First-principles data

## PbCl<sub>2</sub> [P6<sub>3</sub>mc]
GW (G0W0@PBE) results
calculated E<sub>g</sub>: 4.52 eV
observed: PbCl2 (Pnma): band gap 4.86 eV (probably a direct gap, at an unstated temperature, from optical spectra, on microcrystals embedded in NaCl)

## GaFe3O6 [R3], on the lattice of InFe3O6
PBE+U results
remark: doubtful
effective mass of electrons: 3.71 mₑ

## ReNbSe<sub>4</sub> [P-6m2]
PBE results
remark: doubtful: it includes the strain energy of another functional's geometry
ΔH<sub>f</sub>: -0.46 eV per atom

## CrLiS<sub>2</sub> [C2/m]
LDA results
largest single-site spin moment (m<sub>max</sub>): 2.540 μ_B
observed: CrLiS2 (P-3m1): ordered moment 2.26 μB (powder, for Cr, neutron diffraction)